{"formula": "PdNi₃Si₂", "sg": "No. 164", "xc": "SevenNet-0 (machine-learned potential)", "G_VRH [GPa]": 34.67, "aggregate Young's modulus Y (VRH) [GPa]": 98.74, "elastic tensor component C11 [GPa]": 289.1, "elastic tensor component C12 [GPa]": 238.4, "elastic tensor component C13 [GPa]": 158.1, "elastic tensor component C33 [GPa]": 281.6}
{"formula": "cubic SnP", "xc": "PET-OMAD-S (machine-learned potential)", "G_VRH [GPa]": 43.33, "aggregate Young's modulus Y (VRH) [GPa]": 109.7, "elastic tensor component C11 [GPa]": 175.2, "elastic tensor component C12 [GPa]": 29.45, "elastic tensor component C44 [GPa]": 30.16, "Hill-averaged Poisson ratio": 0.266}
{"formula": "Ba₃Ti₂SnO₉", "sg": "No. 25", "xc": "rigid-ion Morse (force field)", "remark": "doubtful", "G_VRH [GPa]": 90.78, "aggregate Young's modulus Y (VRH) [GPa]": 228.9, "Hill-averaged Poisson ratio": 0.261, "longitudinal sound velocity vl (polycrystalline) [km s⁻¹]": 6.598, "speed of sound (shear waves, polycrystal) [km s⁻¹]": 3.754, "θD^el [K]": 525.1}
{"formula": "CuAu-ordered CuInTe₂", "sg": "No. 115", "case": "at p = 2 GPa", "xc": "PET-MAD-S 1.6 (machine-learned potential)", "G_VRH [GPa]": 17.14, "aggregate Young's modulus Y (VRH) [GPa]": 46.71, "elastic tensor component C11 [GPa]": 86.12, "elastic tensor component C12 [GPa]": 32.94, "elastic tensor component C13 [GPa]": 50.69, "elastic tensor component C33 [GPa]": 69.06, "experimental value": "CuInTe2 (chalcopyrite, I-42d) at ambient pressure: Young's modulus = 64 GPa (ultrasound)"}
{"formula": "Ti₂PtPdSi₄", "sg": "No. 6", "xc": "PET-MAD-S 1.6 (machine-learned potential)", "G_VRH [GPa]": 40.69, "aggregate Young's modulus Y (VRH) [GPa]": 111.4, "Hill-averaged Poisson ratio": 0.369, "longitudinal sound velocity vl (polycrystalline) [km s⁻¹]": 5.248, "speed of sound (shear waves, polycrystal) [km s⁻¹]": 2.393, "θD^el [K]": 326.4}
{"formula": "CaMg₇Sn₄", "sg": "No. 215", "xc": "PET-OMAD-S+D3(BJ) (machine-learned potential)", "G_VRH [GPa]": 22.99, "aggregate Young's modulus Y (VRH) [GPa]": 58.91, "elastic tensor component C11 [GPa]": 72.68, "elastic tensor component C12 [GPa]": 30.89, "elastic tensor component C44 [GPa]": 24.51}
{"formula": "GaInAsBi", "sg": "No. 156", "xc": "PBE+D3", "remark": "doubtful", "G_VRH [GPa]": 22.28, "aggregate Young's modulus Y (VRH) [GPa]": 57.50, "elastic tensor component C11 [GPa]": 78.93, "elastic tensor component C12 [GPa]": 34.04, "elastic tensor component C13 [GPa]": 21.66, "elastic tensor component C33 [GPa]": 98.69}
{"formula": "La₄Se₃S", "sg": "No. 221", "xc": "rev-vdW-DF2", "G_VRH [GPa]": 31.68, "aggregate Young's modulus Y (VRH) [GPa]": 83.51, "elastic tensor component C11 [GPa]": 192.8, "elastic tensor component C12 [GPa]": 18.16, "elastic tensor component C44 [GPa]": 13.47}
{"formula": "Au₃In₂Sn", "sg": "No. 12", "xc": "PET-OMat-S (machine-learned potential)", "G_VRH [GPa]": 8.76, "aggregate Young's modulus Y (VRH) [GPa]": 24.69, "Hill-averaged Poisson ratio": 0.410, "longitudinal sound velocity vl (polycrystalline) [km s⁻¹]": 2.240, "speed of sound (shear waves, polycrystal) [km s⁻¹]": 0.874, "θD^el [K]": 104.2}
{"formula": "metacinnabar (HgS)", "xc": "revPBE", "G_VRH [GPa]": 15.50, "aggregate Young's modulus Y (VRH) [GPa]": 41.70, "elastic tensor component C11 [GPa]": 55.61, "elastic tensor component C12 [GPa]": 39.57, "elastic tensor component C44 [GPa]": 24.04, "Hill-averaged Poisson ratio": 0.345, "experimental value": "C11 = 81.3 GPa (cubic), C12 = 62.2 GPa (cubic), C44 = 26.4 GPa (β, 300 K)"}
{"formula": "BCT-ZnO", "xc": "rigid-ion Morse (force field)", "G_VRH [GPa]": 29.05, "aggregate Young's modulus Y (VRH) [GPa]": 81.43, "elastic tensor component C11 [GPa]": 141.8, "elastic tensor component C12 [GPa]": 121.4, "elastic tensor component C13 [GPa]": 132.7, "elastic tensor component C33 [GPa]": 236.0, "experimental value": "ZnO (P63mc): Young's modulus = 123 GPa; ZnO (wurtzite, P63mc): shear modulus = 45.55 GPa (single crystal, 293 K, Hill average from single-crystal constants, ultrasonic pulse)"}
{"formula": "ZrSiO₄", "sg": "No. 65", "xc": "GGA-PBEsol", "G_VRH [GPa]": 126.9, "aggregate Young's modulus Y (VRH) [GPa]": 325.2, "experimental value": "ZrSiO4 (zircon, I41/amd): shear modulus = 108.92 GPa (single crystal, 298 K, Hill average from single-crystal elastic constants, ultrasonic pulse), Young's modulus = 207 GPa (ceramic, sintered, 5-15% porosity)"}
{"formula": "ScLu2AlO6", "sg": "R3", "xc": "SevenNet-l3i5 (machine-learned potential)", "G_VRH [GPa]": 75.67, "aggregate Young's modulus Y (VRH) [GPa]": 197.7, "elastic tensor component C11 [GPa]": 299.1, "elastic tensor component C12 [GPa]": 147.1, "elastic tensor component C13 [GPa]": 105.6, "elastic tensor component C33 [GPa]": 236.3}
{"formula": "AlN", "sg": "Fm-3m", "xc": "GGA-PBEsol", "G_VRH [GPa]": 233.2, "aggregate Young's modulus Y (VRH) [GPa]": 540.5, "elastic tensor component C11 [GPa]": 464.3, "elastic tensor component C12 [GPa]": 164.2, "elastic tensor component C44 [GPa]": 313.3, "experimental value": "AlN (P63mc): shear modulus = 131 GPa (ceramic, average over several tests, plate impact tests), Young's modulus = 320 GPa (295 K, ultrasonic pulse-echo overlap)"}
{"formula": "Cd₆S₃Se₂Te", "sg": "No. 123", "xc": "PET-MAD-S 1.6 (machine-learned potential)", "G_VRH [GPa]": 31.17, "aggregate Young's modulus Y (VRH) [GPa]": 80.96, "elastic tensor component C11 [GPa]": 106.4, "elastic tensor component C12 [GPa]": 50.21, "elastic tensor component C13 [GPa]": 43.06, "elastic tensor component C33 [GPa]": 117.3}
{"formula": "cubic diamond (C)", "xc": "GGA-PBE", "G_VRH [GPa]": 511.9, "aggregate Young's modulus Y (VRH) [GPa]": 1097, "elastic tensor component C11 [GPa]": 1034, "elastic tensor component C12 [GPa]": 122.8, "elastic tensor component C44 [GPa]": 553.5, "experimental value": "shear modulus = 535.7 GPa (diamond, isotropic polycrystal average), Young's modulus = 1141 GPa (diamond), C11 = 1079 GPa (diamond, single crystal, 298 K), C12 = 124.8 GPa (diamond, single crystal, 13C isotope (99.2%)), C44 = 578 GPa (single crystal, 300 K)"}